A sheet of Bi2Ga2SeTe2S3 was studied in PBE+D4 (remark: doubtful), where its VBM depth below vacuum equals 5.32 eV. ordered In0.5Al0.5N (Pna2_1) was studied in DFT (PBE), where its cell volume per atom equals 13.1 Å3/atom. Within DFT (PBEsol), cinnabar mercury telluride (at 3 GPa) is found to have a cell volume per atom of 27.6 Å3/atom. Experiment gives HgTe (F-43m) at ambient pressure a volume of 33.50 Å³/atom (diffraction). Within DFT (PBE), Li5PS4Cl2 (Amm2) (-0.75% uniaxial strain along [010]) is found to have a cell volume per atom of 18.8 Å3/atom.